Calculated properties

compound  symmetry  system  functional  remark  result  observed
BeHgS2  R3m  -  GGA-PBEsol  without LO-TO splitting  highest optical phonon frequency at Γ 591 cm⁻¹  -
alpha-Sn  Fd-3m  -  GGA-PBE  -  density of electronic states g(E) within roughly 0.2 eV on either side of the Fermi level 0.072 states/eV per atom  -
CaF2-type platinum dialuminide  -  -  GGA-PBEsol  -  mass density 8.075 g cm⁻³; mean NN distance 2.553 Å; cell length a 5.895 Å; average of the 4 shortest interatomic distances from the Al site 2.553 Å  density = 7.963 g/cm³ (X-ray), a = 5.92 Å (cF12)
ordered CdS0.5Se0.5  P-4m2  +2% [001] uniaxial strain, lateral dimensions fixed  rev-vdW-DF2  -  electron band mass 0.06 mₑ  -
Heusler Ga2IrLi  -  -  optB88-vdW  -  density of electronic states g(E) within roughly 0.2 eV on either side of the Fermi level 0.398 states/eV per atom; mean carrier speed at the Fermi energy 8.053 10⁵ m/s  -
zinc-blende ZnS  F-43m  -  PET-OMAD-S (machine-learned potential)  -  volume per atom 19.2 Å³/atom  volume = 19.84 Å³/atom (diffraction)
B2 RuSc  Pm-3m  -  GGA-PBEsol  -  density of electronic states g(E) within roughly 0.2 eV on either side of the Fermi level 0.904 states/eV per atom; mean carrier speed at the Fermi energy 5.317 10⁵ m/s; direction-averaged ω_p 7.562 eV; bulk resistivity × MFP, directional mean 6.189 10⁻¹⁶ Ω m²  -
hcp Li  P63/mmc  -1.5% uniaxial strain along [0001]  GGA-PBEsol  -  density of electronic states g(E) within roughly 0.2 eV on either side of the Fermi level 0.491 states/eV per atom; mean carrier speed at the Fermi energy 7.604 10⁵ m/s; direction-averaged ω_p 6.517 eV; ħω_p,ab 6.454 eV; intraband plasma energy for polarisation parallel to the c axis 6.641 eV; bulk resistivity × MFP, directional mean 9.651 10⁻¹⁶ Ω m²  unstrained Li (Im-3m): plasma energy = 6.4 eV (Drude fit to optical data), plasma energy = 6.4 eV (by fitting optical data)
L11 CuPt  R-3m  -  GGA-PBEsol  without LO-TO splitting  highest optical phonon frequency at Γ 244 cm⁻¹  -
ScGaN2  P3m1  -  PET-OMat-S (machine-learned potential)  -  κ_l,avg (300 K) 43.46 W/(m·K); κ_L perpendicular to c at 300 K 48.17 W/(m·K); κ_L,c(300 K) 34.05 W/(m·K); κ_l,avg (300 K, no isotope scattering) 44.71 W/(m·K)  -
scheelite-type barium molybdate  -  -  DFT-LDA  -  heat of formation -2.88 eV atom⁻¹  formation enthalpy = -1550 kJ/mol (scheelite, tetragonal, powder, 298.15 K, solution calorimetry)
magnesium silicide  Fm-3m  biaxially strained by -2.25% in the (001) plane  SevenNet-l3i5 (machine-learned potential)  -  strain energy per atom 6.670 meV per atom; mean biaxial stress (tension positive) -2.264 GPa  -
wurtzite gallium nitride  -  biaxially strained by -2.25% in the (0001) plane  HSE06@PBE  -  computed minimum direct energy gap 3.308 eV  unstrained GaN (wurtzite, P63mc): band gap = 3.39 eV (298 K)
AlB2-type tantalum diboride  -  at 9 GPa  r2SCAN meta-GGA  -  computed band-gap energy 0.00 eV  TaB2 (P6/mmm) at ambient pressure: band gap = 0 eV (metallic, no gap)
wurtzite zinc oxide  P6_3mc  biaxially strained by -0.5% in the (0001) plane  GGA-PBEsol  -  volume per atom 11.7 Å³/atom  unstrained ZnO (P63mc): volume = 11.90 Å³/atom (293 K, diffraction)
BeSO4  I-4  +2% biaxial strain in the (001) plane  SevenNet-l3i5 (machine-learned potential)  -  strain energy per atom 1.407 meV per atom; mean biaxial stress (tension positive) 0.906 GPa  -
CsZnCl3  Pm-3m  -  PBEsol+D3  -  directionally averaged hole effective mass (harmonic mean) 1.203 mₑ; Voigt–Reuss–Hill shear modulus 23.82 GPa; VRH-averaged elastic modulus E 60.61 GPa; elastic stiffness constant C11 69.80 GPa; elastic stiffness constant C12 31.65 GPa  -
silicon carbide  P3m1  -  GGA-PBEsol  -  cell length a 3.081 Å; c-axis length 7.831 Å; mass density 3.103 g cm⁻³; mean NN distance 1.795 Å; shortest C–neighbor distance in the first coordination shell 1.605 Å; distance from carbon to the furthest atom in its first coordination sphere 1.890 Å  SiC (4H, P63mc): density = 3.211 g/cm³
zinc-blende gallium phosphide  F-43m  -  GGA-PBE  -  directionally averaged hole effective mass (harmonic mean) 0.214 mₑ  hole mass = 0.6 m_e (cubic)
beta-cristobalite silica  I-42d  biaxially strained by +2% in the (001) plane  rSCAN  -  electron band mass 0.56 mₑ  SiO2 (amorphous): electron mass = 0.5 m_e (film, tunnelling effective mass, thermally grown thin oxide, Fowler-Nordheim tunnelling)
ordered Ge0.25Si0.75  P3m1  biaxially strained by +0.8% in the (0001) plane  AM05  -  directionally averaged hole effective mass (harmonic mean) 0.195 mₑ; strain energy per atom 1.732 meV per atom; mean biaxial stress (tension positive) 1.659 GPa  -
fluorite-type strontium chloride  -  uniaxially strained by -4.5% along [111]  PET-OMat-S (machine-learned potential)  -  volume per atom 28.8 Å³/atom  unstrained SrCl2 (Fm-3m): volume = 28.23 Å³/atom (diffraction)
half-Heusler InLiSi  -  -  rVV10  -  volume per atom 20.9 Å³/atom  -
sodium yttrium sulfide  R-3m  -  GGA-PBEsol  -  computed minimum direct energy gap 2.971 eV  -
LiAlSi  F-43m  -  GGA-PBEsol  -  volume per atom 17.2 Å³/atom  volume = 17.38 Å³/atom (diffraction)
AsKZn  P6_3/mmc  -  GGA-PBEsol  -  mass density 3.844 g cm⁻³; mean NN distance 2.786 Å; cell length a 4.197 Å; average of the 3 shortest interatomic distances from the As site 2.423 Å  a = 4.23, c = 10.234 Å (diffraction)
W2IrCu  Pmm2  on the lattice of W2IrPt  r2SCAN meta-GGA  -  density of electronic states g(E) within roughly 0.2 eV on either side of the Fermi level 0.631 states/eV per atom; mean carrier speed at the Fermi energy 4.107 10⁵ m/s; direction-averaged ω_p 4.849 eV; bulk resistivity × MFP, directional mean 10.37 10⁻¹⁶ Ω m²  -
wurtzite aluminum phosphide  -  -  GGA-PBEsol  -  mass density 2.354 g cm⁻³; mean NN distance 2.366 Å; cell length a 3.860 Å; c-axis length 6.337 Å; average of the 4 shortest interatomic distances from the Al site 2.368 Å  AlP (cubic, F-43m): density = 2.4 g/cm³ (300 K)
LiI  Fm-3m  +1.5% biaxial strain in the (001) plane, other dimensions held  GGA-PBEsol  doubtful  directionally averaged hole effective mass (harmonic mean) 0.666 mₑ  -
LaMg  Pm-3m  lattice fixed to that of LaZn  LDA (VWN)  -  density of electronic states g(E) within roughly 0.2 eV on either side of the Fermi level 0.896 states/eV per atom; mean carrier speed at the Fermi energy 4.341 10⁵ m/s  -
Ag3Cu3Sn2  P-6m2  -  r2SCAN meta-GGA  -  lowest optical-branch frequency at the BZ center (negative for an imaginary mode) 53.13 cm⁻¹  -
cesium auride  Pm-3m  biaxially strained by +0.5% in the (001) plane  PBEsol+D3(BJ)  -  volume per atom 33.1 Å³/atom  unstrained CsAu (Pm-3m): volume = 38.60 Å³/atom (293 K, diffraction)